Calculated properties

With r2SCAN+rVV10, we obtain for copper chloride (CuCl$_2$) [Pca2$_1$] a largest local moment of 0.58 μ_B, a spontaneous magnetization of 0.00 T and an energy by which FM order is favored over the best competing order of -2 meV per magnetic atom. Measurements on CuCl2 (C2/m) find an ordered moment of 0.5 μB (for Cu, at 2 K, by neutron diffraction, on a powder).
With DFT (r2SCAN), we obtain for CsScSnO4 [C2/m] a magnetic moment of 0.00 μ_B/atom.